Benchmark for calcite-type FeBO3

Shear modulus
- calculated, HSE06: 105 GPa
- calculated, r²SCAN+U: 104 GPa
- calculated, r²SCAN+rVV10: 104 GPa
- calculated, r²SCAN: 102 GPa
- calculated, r²SCAN+U+rVV10: 105 GPa
- experiment: 115.1 GPa (trigonal, 298 K, Hill average from measured single-crystal stiffnesses, Brillouin scattering)

Volume
- calculated, PBE: 9.17 Å³/atom
- calculated, vdW-DF3-opt2: 8.92 Å³/atom
- calculated, HSEsol: 8.73 Å³/atom
- calculated, vdW-DF-cx: 8.89 Å³/atom
- calculated, r²SCANh: 8.89 Å³/atom
- calculated, PBEsol: 8.8 Å³/atom
- calculated, r²SCAN+U+rVV10: 8.93 Å³/atom
- calculated, r²SCAN+D4: 8.88 Å³/atom
- calculated, LDA: 7.53 Å³/atom
- calculated, r²SCAN: 8.94 Å³/atom
- calculated, PBE0: 8.94 Å³/atom
- calculated, HSE06: 8.95 Å³/atom
- calculated, r²SCAN+U: 9.01 Å³/atom
- calculated, B3LYP: 9.17 Å³/atom
- experiment: 8.95 Å³/atom (diffraction)

Poisson's ratio
- calculated, r²SCAN+U: 0.28
- experiment: 0.28 (trigonal, 298 K, Hill average of single-crystal stiffnesses, Brillouin scattering)